First-principles data

Within GGA-PBEsol, orthorhombic Fe2RbTe3 in Cmcm is found to have a unit-cell edge length a of 10.12 Å, a b of 12.14 Å and a c-axis length of 5.609 Å. In the lab, Fe2RbTe3 (Cmcm) shows a = 10.126, b = 12.486, c = 5.921 Å (single crystal, single-crystal diffraction, on the paper's own axes).

Within r²SCAN, Mg2GaSbN4 in Pmc21 is found to have a unit-cell edge length a of 6.597 Å, a b of 5.861 Å, a c-axis length of 5.354 Å, a crystal density of 4.750 g/cc, a mean nearest-neighbour distance of 1.974 Å and an average distance from Sb to its 4 nearest neighbors of 2.006 Å.

Within r2SCAN+D3(BJ), Sb substituting for Ge (next to 1 Ge and 3 P) in Ge3AsP2 in C2/m (1 in 18) is found to have a unit-cell edge length a of 15.98 Å, a b of 3.689 Å, a c-axis length of 9.458 Å, a mean dopant–neighbour distance over the 4 closest atoms of 2.593 Å and an atomic volume change ΔΩ/Ω_0 of 0.221 %.

GdRhSi in Pnma was studied in GGA-PBEsol, where its unit-cell edge length a equals 7.013 Å, its b equals 4.278 Å, its c-axis length equals 7.067 Å, its crystal density equals 9.030 g/cc, its mean nearest-neighbour distance equals 2.597 Å and its minimum interatomic distance equals 2.429 Å.

W substituting for Nb in Nb3Ga2C in P4132 (1 in 12) was studied in r²SCAN, where its unit-cell edge length a equals 7.039 Å, its mean dopant–neighbour distance over the 2 closest atoms equals 2.152 Å and its atomic volume change ΔΩ/Ω_0 equals -0.775 %.

Within r²SCAN, Pt5Cu3 in R-3m is found to have a unit-cell edge length a of 5.444 Å and a c-axis length of 13.15 Å.

Within r²SCAN, Mg_{In} (site 3 of 4) in monoclinic AsGa4In4P7 in Cm (12.5% Mg) is found to have a unit-cell edge length a of 13.47 Å, a b of 4.004 Å, a c-axis length of 13.96 Å, a mean dopant–neighbour distance over the 4 closest atoms of 2.489 Å and an atomic volume change ΔΩ/Ω_0 of -0.522 %.

Within r²SCAN, Zr3Pd2Zn in P4mm is found to have a unit-cell edge length a of 3.289 Å and a c-axis length of 10.25 Å.

Se_{P} in orthorhombic CoCrP in Pnma (1 in 8) was studied in GGA-PBEsol, where its unit-cell edge length a equals 5.675 Å, its b equals 3.498 Å, its c-axis length equals 6.633 Å, its mean dopant–neighbour distance over the 9 closest atoms equals 2.396 Å and its atomic volume change ΔΩ/Ω_0 equals 2.495 %.

Within r²SCAN, substitutional vanadium on the niobium site in orthorhombic AuNb in Cmme (1 in 16) is found to have a unit-cell edge length a of 3.647 Å, a b of 4.318 Å, a c-axis length of 8.906 Å, a mean dopant–neighbour distance over the 12 closest atoms of 2.895 Å and an atomic volume change ΔΩ/Ω_0 of -0.745 %.

Within r²SCAN, Sb_{Si} in tetragonal Ag2BeS4Si in I-4 (1 in 5) is found to have a unit-cell edge length a of 5.644 Å, a c-axis length of 9.858 Å, a mean dopant–neighbour distance over the 4 closest atoms of 2.505 Å and an atomic volume change ΔΩ/Ω_0 of 2.724 %.

ThIn2PbTe4 in P2/m was studied in r²SCAN, where its unit-cell edge length a equals 7.954 Å, its b equals 4.589 Å and its c-axis length equals 8.370 Å.